Calculations on La2RhIn8 (P4/mmm) (+1.5% shear strain between [001] and [110]) with r²SCAN yield a mean distance to the nearest neighbour of 3.071 Å, a shortest distance from Rh to its first shell of neighbours of 2.768 Å and a longest distance from Rh to its first shell of neighbours of 2.791 Å.

Calculations on cubic ScPtCuAl (F-43m) with PET-OMat-S (machine-learned potential) yield a formation energy of -0.80 eV/atom.

Calculations on orthorhombic IrCoNi2Al4 (Fmmm) with LDA yield a density of states within about 0.4 eV of the Fermi level of 0.491 states/eV per atom.

Calculations on wolframite-type gallium tantalate with SG4 (remark: doubtful) yield a hole mass (harmonic mean over directions) of 2.118 m_e.

With rev-vdW-DF2, we obtain for trigonal Ge3S5Te (P3m1) a volume of 20.9 Å³/atom.

With SG4, we obtain for orthorhombic Sc2Se3 (scandium(III) selenide) (Fddd) (ε_biax = -1% in the (001) plane) an energy relative to the unstrained cell of 1.751 meV/atom and a mean in-plane stress, positive in tension of -1.154 GPa.

With PBEsol, we obtain for tetragonal CsMg4SbAs2 (P4/mmm) (ε_biax = +2% in the (100) plane) a volume of 29.1 Å³/atom.

With MACE-MPA-0 (machine-learned potential), we obtain for rhombohedral Re3VS4Te4 (R3m) a formation energy of -0.48 eV/atom.

With LDA, we obtain for tetragonal V2Ir3Zn (P4/mmm) (under 3 GPa) a density of states within about 0.2 eV of the Fermi level of 0.885 states/eV per atom.

Calculations on cubic Pd7Cd (Fm-3m) (ε_biax = -2.4% in the (110) plane) with GFN1-xTB (tight binding) yield an energy relative to the unstrained cell of 4.905 meV/atom and a mean in-plane stress, positive in tension of -2.580 GPa.

Calculations on rhombohedral TaTi3Si4C8 (R3m) (under 6 GPa) with r2SCAN+SOC yield a density of states within about 0.4 eV of the Fermi level of 0.161 states/eV per atom.

As measured, ZnInGaO4 (R-3m) has a band gap of 3.27 eV (powder, optical gap). With evGW0@r2SCAN, we obtain for orthorhombic ZnInGaO4 (indium gallium zinc oxide) (Imma) a theoretical band gap of 3.59 eV.

As measured, unstrained Ca3GeO (Imma) has a band gap of 0.8 eV (powder, diffuse reflectance). With r2SCAN50, we obtain for orthorhombic Ca3GeO (Imma) (uniaxially strained by +0.75% along [010]) a theoretical band gap of 2.39 eV.

As measured, unstrained Ca2Ta2O7 (Fd-3m) has a volume of 12.67 Å³/atom (diffraction). Calculations on cubic Ca2Ta2O7 (calcium pyrotantalate) (Fd-3m) (ε_biax = -1% in the (001) plane) with PBEsol yield a volume of 12.7 Å³/atom.

With HSE06, we obtain for orthorhombic Mn2FeGe3 (Cmmm) (remark: doubtful) a volume of 17.2 Å³/atom.

Calculations on orthorhombic BaSr2CaS4 (Cmmm) with PBEsol+D3 yield a volume of 26.4 Å³/atom.